crystal, symmetry, theory, remark, result, experiment
gray As, -, BEEF-vdW, it relaxed far from the starting structure, lattice constant a 3.646 Å; lattice constant c 16.216 Å, "a = 3.761, c = 10.541 Å (x-ray analysis)"
marcasite-type FeSe₂, -, HSE06+D3, -, lattice constant a 4.692 Å; lattice constant b 5.698 Å; lattice constant c 3.552 Å, "a = 4.8 Å (oP6, on the paper's own axes)"
AuTeI, "P2₁/c, no. 14", PBE, -, lattice constant a 8.021 Å; lattice constant b 7.899 Å; lattice constant c 7.412 Å; cell angle β 105.60 degrees, "a = 7.313, b = 7.624, c = 7.255 Å (crystal structure determination, on the paper's own axes)"
CsCl-type ScAg, -, r2SCANh, -, lattice constant a 3.415 Å, "a = 3.412 Å (CsCl type, 298 K)"
BaH2, Pnma, BEEF-vdW, -, lattice constant a 6.902 Å; lattice constant b 4.179 Å; lattice constant c 7.933 Å, "a = 6.81, b = 4.168, c = 7.87 Å (powder X-ray diffraction, on the paper's own axes)"
Lu₅In₃, "P6₃/mcm, no. 193", BEEF-vdW, -, lattice constant a 8.930 Å; lattice constant c 6.400 Å, -
Ni₂MnIn, "Fm3̄m, no. 225", rVV10, -, lattice constant a 6.081 Å, "a = 6.071 Å (L2_1, X-ray diffraction)"
ZrSi₂, "Cmcm, no. 63", r2SCAN-L, -, lattice constant a 3.685 Å; lattice constant b 14.955 Å; lattice constant c 3.659 Å, "a = 3.698, b = 14.761, c = 3.665 Å (X-ray powder diffraction, on the paper's own axes)"
Ba₂B₁₀O₁₇, "P1̄, no. 2", vdW-DF2, -, lattice constant a 6.831 Å; lattice constant b 10.105 Å; lattice constant c 10.275 Å; cell angle α 76.18 degrees; cell angle β 82.65 degrees; cell angle γ 72.69 degrees, -
Na₅Al₃F₁₄, "P4/mnc, no. 128", AM05, -, lattice constant a 7.097 Å; lattice constant c 10.541 Å, "a = 7.01, c = 10.41 Å (chiolite)"
ZrAu₂, "I4/mmm, no. 139", r2SCANh, -, lattice constant a 3.566 Å; lattice constant c 8.802 Å, a = 3.53 Å (MoSi2 type)
tellurantimony (Sb₂Te₃), -, LDA, -, lattice constant a 4.245 Å; lattice constant c 29.534 Å, "a = 4.264, c = 30.458 Å"
Cs₂AgBiBr₆ double perovskite, -, optB88-vdW, -, lattice constant a 11.327 Å, "a = 11.278 Å (cubic double perovskite, 300 K, neutron powder diffraction)"
cubic BaTiO₃, "Pm3̄m, no. 221", PBE, -, lattice constant a 4.018 Å, "a = 4.009 Å (cubic, above 120 C)"
Au₂HfAl, "Fm3̄m, no. 225", B3LYP, -, lattice constant a 6.668 Å, "a = 6.55 Å (Cu2AlMn type, from two-phase alloy of this nominal composition, X-ray powder diffraction)"
fluorite-type LuH₂, "Fm3̄m, no. 225", r2SCAN0, -, lattice constant a 5.010 Å, "a = 5.034 Å (fluorite, 298 K)"
half-Heusler LiCdP, "F4̄3m, no. 216", optB86b-vdW, -, lattice constant a 6.084 Å, a = 6.087 Å (MgAgAs type)
PbTaSe₂, "P6̄m2, no. 187", revPBE+D3, -, lattice constant a 3.404 Å; lattice constant c 9.323 Å, "a = 3.45, c = 9.35 Å (alpha phase, hexagonal, X-ray diffraction)"
RbSb, "P2₁2₁2₁, no. 19", r2SCAN0, -, lattice constant a 7.187 Å; lattice constant b 7.409 Å; lattice constant c 12.872 Å, "a = 7.315, b = 7.197, c = 12.815 Å (on the paper's own axes)"
Rb₄Ge(P₂Se₆)₂, "Pca2₁, no. 29", HSE06+D3, -, lattice constant a 13.870 Å; lattice constant b 7.157 Å; lattice constant c 23.895 Å, "a = 14.188, b = 7.357, c = 24.291 Å (293 K, diffraction, on the paper's own axes)"
SrGa₂S₄, "Fddd, no. 70", PBE0, -, lattice constant a 12.252 Å; lattice constant b 20.603 Å; lattice constant c 21.109 Å, "a = 12.222, b = 20.501, c = 20.843 Å (orthorhombic layered, single crystal, 293 K, Fddd setting, single-crystal XRD, on the paper's own axes)"
α-Na₃AlF₆, -, vdW-DF-cx, -, lattice constant a 5.450 Å; lattice constant b 5.667 Å; lattice constant c 9.532 Å; cell angle β 124.69 degrees, "a = 5.414 Å (monoclinic alpha phase, 295 K, P21/n setting, diffraction, on the paper's own axes)"
Pd₃Si, "Pnma, no. 62", PBE, -, lattice constant a 5.873 Å; lattice constant b 7.619 Å; lattice constant c 5.312 Å, "a = 5.735, b = 7.555, c = 5.26 Å (diffraction, on the paper's own axes)"
rock-salt ThN, Fm-3m, OFR2, -, lattice constant a 5.137 Å, "a = 5.159 Å (NaCl type, 298 K, melted in 1.5 atm N2, purest sample, Debye-Scherrer X-ray diffraction)"
Mg₃(BO₃)₂, "Pnnm, no. 58", PBEsol, -, lattice constant a 4.504 Å; lattice constant b 5.389 Å; lattice constant c 8.434 Å, "a = 4.497, b = 5.398, c = 8.416 Å (diffraction, on the paper's own axes)"
orthorhombic HoCoO₃, -, LDA, -, lattice constant a 5.383 Å; lattice constant b 7.197 Å; lattice constant c 4.976 Å, "a = 5.416, b = 7.375, c = 5.144 Å (diffraction, on the paper's own axes)"
alpha′-NaV₂O₅, -, HSE06+D3, -, lattice constant a 3.574 Å; lattice constant b 11.137 Å; lattice constant c 4.667 Å, "a = 11.316, b = 3.611, c = 4.797 Å (alpha' high-temperature orthorhombic, 300 K, X-ray diffraction, on the paper's own axes)"
Ni2B, I4/mcm, r2SCANh, -, lattice constant a 4.896 Å; lattice constant c 4.227 Å, "a = 4.977, c = 4.235 Å (powder XRD)"
Mg2Pb, Fm-3m, HSEsol, -, lattice constant a 6.782 Å, "a = 6.836 Å (antifluorite, 298 K)"
vulcanite CuTe, -, BEEF-vdW, -, lattice constant a 3.269 Å; lattice constant b 4.074 Å; lattice constant c 7.389 Å, "a = 3.154, b = 4.093, c = 6.962 Å (vulcanite, orthorhombic Pmmn, on the paper's own axes)"
CaCuP2O7, P21/c, r2SCANh, -, lattice constant a 5.218 Å; lattice constant b 8.028 Å; lattice constant c 13.242 Å; cell angle β 111.63 degrees, -
CsNO₃, "P3₁, no. 144", rev-vdW-DF2, -, lattice constant a 10.836 Å; lattice constant c 7.685 Å, "a = 10.902, c = 7.74 Å (diffraction)"